First-principles data

Compound, Symmetry, System, experimental value, Functional, Remark, Result
Cl6 Ge1 K2 Sn1, Pm, -, -, r²SCAN+D3(BJ), doubtful: it includes the strain energy of another functional's geometry, energy of formation -1.60 eV per atom
Mn2Co2N, P4/mmm, -1% biaxial strain in the (110) plane, -, AM05, -, density of states within about 0.2 eV of the Fermi level 1.308 states/eV per atom; spin polarisation near the Fermi level 11.19 %; largest spin moment on one atom 1.804 μB
B3 magnesium telluride, -, -, band gap = 3.5 eV (quoted in the Experimental column of Table 1), PBE0@PBE, -, calculated smallest direct gap 4.044 eV
In2Ga5AlN8, Cm, -, -, PBE, -, volume 12.8 Å³ per atom
C1 Si3, P3m1, +0.5% uniaxial strain along [0001], -, PBE, -, volume 14.9 Å³ per atom
Cl4 Cs6 O1, R-3c, -, "a = 13.247, c = 16.58 Å (diffraction)", PBE, -, lattice constant a 13.58 Å; lattice constant c 16.95 Å; density 3.517 g/cm³; mean distance to the nearest neighbour 3.135 Å
Al2 As1 Bi2 In1, Cm, -, -, PET-OMAD-S (machine-learned potential), without LO-TO splitting, top optical phonon 322 cm⁻¹
spinel cobalt gallate, -, -, -, TASK, -, net moment 0.00 μB per atom
B1 magnesium monoxide, -, +1.5% biaxial strain in the (111) plane, "unstrained MgO (Fm-3m): static permittivity = 9.65 (298 K, dielectric measurement)", PBE, -, static permittivity 12.2
cubic titanium(IV) carbide, -, -0.75% biaxial strain in the (001) plane, unstrained TiC (Fm-3m): volume = 10.13 Å³/atom (diffraction), GFN1-xTB (tight binding), -, volume 9.7 Å³ per atom
2H-Si₀.₅Ge₀.₅, -, -, -, GFN1-xTB (tight binding), -, elastic constant C44 29.88 GPa; Poisson's ratio (Hill average) 0.285; Vickers hardness (empirical estimate) 5.744 GPa; longitudinal speed of sound in a polycrystal 5.916 km/s; transverse speed of sound in a polycrystal 3.246 km/s; elastic Debye temperature 378.0 K
As1 Bi3 Ga4, Amm2, on the lattice of Ga4AsSb3, -, PBE, without LO-TO splitting, top optical phonon 232 cm⁻¹
S4 V1 Zr1, -, isolated sheet, -, RPBE, -, calculated band gap 0.00 eV
GaS (gallium monosulfide), -, "isolated sheet, +1.2% biaxial strain in its plane", -, PBE, -, lowest optical phonon at the zone centre (negative if imaginary) 68.30 cm⁻¹
As1 Br1 Ni2, P-4m2, +3.6% uniaxial strain along [100], -, WC, -, volume 18.1 Å³ per atom
As1 Cu1 O2, P4mm, -, -, PBE, doubtful: it relaxed to a cell whose proportions differ from the given one's by over 8%, energy of formation -0.46 eV per atom